Computed values

Ag2CrGaF8 (010) (space group Cmmm), 7.6 Å film; HSE06; electron affinity χ: 4.05 eV
Ba2Sr2Pd (space group P4/mmm), neutral Sr monovacancy (V_Sr) (10-fold site), 30-atom cell, from the pure elements; BEEF-vdW (remark: doubtful: it includes the strain energy of another functional's geometry); formation energy E_f: 1.47 eV
Sr4Sb2N (100) (space group I4/mmm), 12.6 Å film; HISS; DOS near EF (about ±0.2 eV): 0.593 states/eV per atom
TiTa3Nb2Ge3 (space group R3); r2SCAN; DOS near EF (about ±0.4 eV): 0.487 states/eV per atom; C11: 167.6 GPa; C12: 137.5 GPa; C13: 139.3 GPa; C33: 256.1 GPa; C44: 65.94 GPa
TaWAu (space group P4/nmm), (100) surface, 6.6 Å film; r2SCAN+SOC; E_surf: 2.72 J m-2
Ag2CdSiSeTe3 (010) (space group Cm), 4.4 Å film; r2SCAN+D3(BJ); electron affinity χ: 3.34 eV
Ti4W (space group P2_1/m); rev-vdW-DF2; DOS near EF (about ±0.2 eV): 1.409 states/eV per atom
HfCoSi (space group Pnma), Nb at the Hf position (Nb_Hf), 1 in 8; PBEsol; substitution energy E_sub: 0.34 eV
InGa3N3As (space group Cm), C substituting for N (next to 3 Ga and 1 In), 1 in 12; r2SCAN; unit cell dimension a: 12.83 Å; unit-cell parameter b: 3.446 Å; unit-cell edge length c: 6.053 Å; average distance from the impurity site to the 4 nearest atoms: 2.061 Å; volume change per atom: -0.016 %
WMoS2Se2 (space group P2/m); HISS+SOC; computed band gap Eg: 1.44 eV; vs lab value: WMoS2Se2 (alloy, P63/mmc): optical gap 1.74 eV (nanostructure, UV-Vis absorbance)
Co2NiAg (space group I4/mmm), Pb substituting for Ag, 1 in 9; PBEsol; DOS near EF (about ±0.4 eV): 1.270 states/eV per atom; spin polarization near EF: -72.17 %; maximum atom-resolved spin moment: 1.756 Bohr magnetons
Ta3W2C5 (010) (space group Immm), 4.4 Å film; r2SCAN+D3(BJ) (remark: doubtful: it includes the strain energy of another functional's geometry); E_surf: 1.93 J m-2